lithium cobalt phosphate (LiCoPO4) (space group Pnma)
functional: r²SCAN+U
volume: 10.1 Å³ per atom
lab value: volume 10.12 Å³/atom (298 K, diffraction)

SrCaAsI (space group R3m)
functional: r²SCAN+rVV10 shifted to the HSE06 gap
refractive index at 589 nm (across c): 2.65
refractive index at 589 nm (along c): 2.58

La2ZnTe (space group Cmcm)
functional: r²SCAN+rVV10
electrons per atom (filled shells, Te 5s): 1.6
band centre from the Fermi level (filled shells, Te 5s): -11.97 eV
electrons per atom (filled shells, Te 5p): 4.4
band centre from the Fermi level (filled shells, Te 5p): -3.72 eV

Ca2Cu3Ga2 (space group C2/m)
functional: r2SCAN meta-GGA
interband ε2 (0.5 eV): 73
interband ε2 (0.75 eV): 51
interband ε2 (1 eV): 47
interband ε2 (1.25 eV): 28
interband ε2 (1.5 eV): 18
interband ε2 (2 eV): 12

K2LiMnBr5 (space group Cmc21)
functional: r²SCAN+U+rVV10
distance to the next valence band of its spin: 0.00 eV

CaRh4As3 (space group P4/mmm)
functional: r2SCAN meta-GGA
unscreened plasma energy of free electrons: 3.09 eV
least unscreened plasma energy over polarisations: 2.82 eV
lowest plasmon: 19.94 eV
sunlight absorbed by an opaque piece: 45 %
daylight through a 10 nm film: 23 %
width of hyperbolic range: 0.00 eV

CaAg4Cl6 (space group Cm)
functional: r²SCAN+rVV10 shifted to the HSE06 gap
onset of direct absorption at 1 per μm: 3.74 eV
calculated onset above band gap: 0.57 eV
onset of direct absorption at 10 per μm: 5.18 eV
direct absorption at 589 nm: 0.00 per μm
efficiency of an ideal solar cell 0.5 μm thick by direct absorption: 0.8 %

Zr3RhAl3Si2 (space group P-62m)
functional: r2SCAN meta-GGA
interband ε2 (0.5 eV): 56
interband ε2 (0.75 eV): 40
interband ε2 (1 eV): 32
interband ε2 (1.25 eV): 25
interband ε2 (1.5 eV): 20
interband ε2 (2 eV): 23

KUSbO6 (space group Ima2)
functional: r²SCAN shifted to the HSE06 gap
refractive index at 589 nm (along a): 1.93
refractive index at 589 nm (along b): 1.91
refractive index at 589 nm (along c): 1.98

Cu2AgZn2Al2 (space group C2/m)
functional: r2SCAN meta-GGA
energy of formation: -0.05 eV per atom

BaCuBr5 (space group C2/c)
functional: r²SCAN+rVV10
nearest neighbours (Cu–Br): 2.33 Å
nearest neighbours (Ba–Br): 3.25 Å

Cs2SbBr5 (space group I4mm)
functional: r²SCAN+rVV10
energy above hull: 27 meV/atom
cohesive energy: 2.88 eV/atom
density: 4.18 g/cm³
formation energy with spin-orbit coupling: -1.405 eV/atom
lab value: Cs2SbBr5 (phase not stated): formation enthalpy -264.5 kcal/mol (298 K)